Computed values

We ran HSE12s on an orthorhombic Cu5Zn6(010) slab (space group Immm, #71) (9.4 Å thin film) and found that its theoretical energy gap is 0.00 eV. When the (110) surface of Sr2RuH6 (space group Fm-3m) (5.3 Å film) is calculated with HSE06, the theoretical energy gap is 3.16 eV. In the lab, bulk Ni3Se4 (C2/m) shows a band gap of 0 eV (metallic, no gap). We ran PBEsol on the (001) facet of wilkmanite (trinickel tetraselenide) (space group C2/m, #12) (10.5 Å thin film) and found that its theoretical energy gap is 0.00 eV. When the (110) surface of AgCuAu2Sn2 (space group Cmme) (5.3 Å film) is calculated with PBEsol, the theoretical energy gap is 0.00 eV. We ran BLYP on a triclinic AuGaTe3(010) slab (space group P-1, #2) (6.4 Å thin film) and found that its theoretical energy gap is 0.23 eV. We ran PBEsol0 on Mg4SnTe5 (space group Imm2) and found that its theoretical energy gap is 2.35 eV. We ran r²SCAN+SOC on the (110) surface of V3Au2 (space group I4/mmm) (4.3 Å film) and found that its theoretical energy gap is 0.00 eV. We ran LDA on a two-dimensional (2D) nanosheet of monoclinic MnGeSe4 (space group P2/m, #10) (2-layer-thick film) and found that its theoretical energy gap is 0.00 eV. We ran HISS on a tetragonal EuAu2Ge2(100) slab (space group I4/mmm, #139) (6.6 Å thin film) and found that its theoretical energy gap is 0.00 eV. When a tetragonal YFe4Ge2(100) slab (space group P4_2/mnm, #136) (3.6 Å thin film) is calculated with HSE06, the theoretical energy gap is 0.00 eV. When a tetragonal AgIn2PSe2(100) slab (space group I-4m2, #119) (8.4 Å thin film) is calculated with HSE06, the theoretical energy gap is 0.58 eV. When the (10-10) surface of WCo (space group P63/mmc) (4.1 Å film) is calculated with HSE06, the theoretical energy gap is 0.00 eV. When the (001) facet of orthorhombic CoTeO3 (cobalt tellurite) (space group Pnma, #62) (10.5 Å thin film) is calculated with HSE06 (remark: not the ground state), the theoretical energy gap is 3.97 eV. We ran SOGGA on a trigonal Ti6Sn2O(0001) slab (space group P-3m1, #164) (18.9 Å thin film) and found that its theoretical energy gap is 0.00 eV. When NbMo3Co4Si4 (space group Pm) is calculated with r2SCAN, the theoretical energy gap is 0.00 eV. When the (100) surface of ZrTa2WC4 (space group I-4m2) (4.5 Å film) is calculated with HSE06, the theoretical energy gap is 0.00 eV.